Formula & Symmetry & Functional & Remark & Result & observed \\
\hline
Ba1 Gd2 Ni1 O5 & Immm, #71 & r²SCAN+U & - & mean local plus induced spin moment per Gd atom 7 μB; mean local plus induced spin moment per Ni atom 2 μB & - \\
Li1 Mg1 Pt1 Sb1 & F4̄3m, #216 & r2SCAN & - & formation energy per atom -0.66 eV/atom & - \\
niobium disulfide & R3̄m, #166 & r²SCAN+rVV10 & metallic, and in good metals electrons carry most of the heat & bulk modulus divided by modulus of rigidity 1.96; longitudinal wave speed c_L 4.24 km/s; v_t 2.34 km/s; v_m 2.60 km/s; Debye temp. 286 K; minimum lattice thermal conductivity κ_min 0.67 W/(m K) & NbS2 (2H, P63/mmc): Debye temperature = 259 K (calorimetric, heat capacity) \\
Fe2 Ge4 In1 Y4 & C2/m, #12 & r2SCAN & metallic, and in good metals electrons carry most of the heat & bulk modulus divided by modulus of rigidity 1.53; longitudinal wave speed c_L 5.00 km/s; v_t 2.95 km/s; v_m 3.27 km/s; Debye temp. 357 K; minimum lattice thermal conductivity κ_min 0.81 W/(m K) & - \\
Au4 Rh1 Ti1 & Cm, #8 & r2SCAN & - & net spin moment 0.00 μB/atom & - \\
Au1 P1 Sr2 & Fm3̄m, #225 & HSE06 & - & computed minimum direct band gap 1.33 eV; computed fundamental gap including spin–orbit effects 0.84 eV; computed smallest direct gap including spin–orbit coupling (SOC) 0.96 eV & - \\
Al2 Cu1 Ni1 Rh4 & P4/mmm, #123 & r2SCAN & metallic, and in good metals electrons carry most of the heat & bulk modulus divided by modulus of rigidity 2.29; longitudinal wave speed c_L 6.03 km/s; v_t 3.17 km/s; v_m 3.54 km/s; Debye temp. 450 K; minimum lattice thermal conductivity κ_min 1.2 W/(m K) & - \\
mercury(II) iodide nitrate & Pnma, #62 & r²SCAN+rVV10 & - & ⟨V_Bader⟩(Hg) 21.1 Å³; ⟨V_Bader⟩(N) 5.9 Å³; ⟨V_Bader⟩(I) 43.0 Å³; ⟨V_Bader⟩(O) 15.5 Å³ & - \\
MoCr3Rh4 & I4/mmm & r2SCAN & - & density of states at the Fermi level 0.81 per eV per atom & - \\
Au1 P1 Sb2 & Cm, #8 & r2SCAN & - & DOS at the Fermi level (SOC included) 0.31 per eV per atom & - \\
Ba2 Bi1 Lu1 O6 & R3̄, #148 & r2SCAN & - & average net Bader charge per Ba atom 1.59 e; average net Bader charge per Lu atom 2.19 e; average net Bader charge per Bi atom 2.60 e; average net Bader charge per O atom -1.33 e & - \\
K6 O1 S6 Si2 & P2₁/c, #14 & r²SCAN+rVV10 & - & single-crystal elastic constant C44 12.6 GPa; single-crystal elastic constant C55 17.5 GPa; single-crystal elastic constant C66 16.9 GPa; single-crystal elastic constant C15 4.9 GPa; single-crystal elastic constant C25 1.3 GPa; single-crystal elastic constant C35 7.5 GPa & - \\